We ran r²SCAN on CaLa4Te5 (space group I4/mmm) and found that its cell parameter a is 4.572 angstrom, its lattice parameter c is 32.44 angstrom, its mass density is 6.041 g cm⁻³, its mean NN distance is 3.206 angstrom and its minimum nearest-neighbour distance is 3.157 angstrom.
When a Zn-on-Ag substitution (ZnAg) (next to 12 Ag) in RhAg7 (space group Fm-3m, #225) (14.3% Zn) is calculated with r²SCAN, the cell parameter a is 8.056 angstrom, the average of the 12 shortest interatomic distances from the doping site is 2.848 angstrom and the volume change per atom is -2.428 %.
We ran r²SCAN on CdZn3S3Te (space group P3m1) and found that its cell parameter a is 3.979 angstrom and its lattice parameter c is 26.75 angstrom.
When TaFe4In (space group F-43m, #216) is calculated with GGA-PBEsol, the cell parameter a is 6.783 angstrom.
We ran r²SCAN on Ni substituting for Mn in Rb2NaMnF6 (space group I4/mmm) (1 in 4) and found that its cell parameter a is 5.914 angstrom, its lattice parameter c is 8.519 angstrom, its average of the 4 shortest interatomic distances from the doping site is 1.995 angstrom and its volume change per atom is -0.793 %.
When AuSn2Sb (space group R-3m, #166) is calculated with r²SCAN, the cell parameter a is 4.219 angstrom and the lattice parameter c is 20.06 angstrom.
We ran r²SCAN on Cr2WMoC4 (space group Pmm2, #25) and found that its cell parameter a is 2.737 angstrom, its lattice parameter b is 2.821 angstrom and its lattice parameter c is 9.691 angstrom.
When Sc substituting for Ta in TaCo2Cu (space group P4/mmm) (1 in 8) is calculated with r²SCAN, the cell parameter a is 3.787 angstrom, the lattice parameter c is 3.369 angstrom, the average of the 12 shortest interatomic distances from the doping site is 2.615 angstrom and the volume change per atom is 0.298 %.
We ran r²SCAN on BaLa2Co (space group R-3m, #166) and found that its cell parameter a is 4.132 angstrom, its lattice parameter c is 30.48 angstrom, its mass density is 5.239 g cm⁻³, its mean NN distance is 3.119 angstrom and its minimum nearest-neighbour distance is 2.781 angstrom.
We ran r²SCAN on In3Ga4P3As4 (space group R3m, #160) and found that its cell parameter a is 4.074 angstrom and its lattice parameter c is 70.25 angstrom.
We ran GGA-PBEsol on Te3Se8IO3 (space group P1, #1) (far pair) and found that its cell parameter a is 7.838 angstrom, its lattice parameter b is 10.28 angstrom, its lattice parameter c is 10.01 angstrom and its shortest I–I distance is 4.589 angstrom.
We ran r²SCAN on Pb substituting for Mo (next to 6 Mo and 2 Ta) in TaMo8 (space group I4/mmm) (1 in 24) and found that its cell parameter a is 9.552 angstrom, its lattice parameter c is 3.183 angstrom, its average of the 8 shortest interatomic distances from the doping site is 2.834 angstrom and its volume change per atom is 1.607 %.
We ran r²SCAN on B2NP (space group R3m) and found that its cell parameter a is 2.915 angstrom, its lattice parameter c is 28.54 angstrom, its mass density is 3.159 g cm⁻³, its mean NN distance is 1.688 angstrom and its minimum nearest-neighbour distance is 1.537 angstrom.
Experiment gives GdAl2Si2 (P-3m1) a = 4.194, c = 6.651 Å (diffraction). When GdAl2Si2 (space group P-3m1) is calculated with GGA-PBEsol, the cell parameter a is 4.174 angstrom and the lattice parameter c is 6.566 angstrom.
When a Cd-on-Al substitution (CdAl) in Ti3Cu4Al2 (space group P-3m1, #164) (1 in 8) is calculated with r²SCAN, the cell parameter a is 4.274 angstrom, the lattice parameter c is 7.987 angstrom, the average of the 14 shortest interatomic distances from the doping site is 2.844 angstrom and the volume change per atom is 0.934 %.
When Sr substituting for Mg in NiAs-type MgTe (space group P63/mmc) (1 in 24) is calculated with r²SCAN, the cell parameter a is 4.225 angstrom, the lattice parameter c is 6.929 angstrom, the average of the 6 shortest interatomic distances from the doping site is 3.166 angstrom and the volume change per atom is 2.008 %.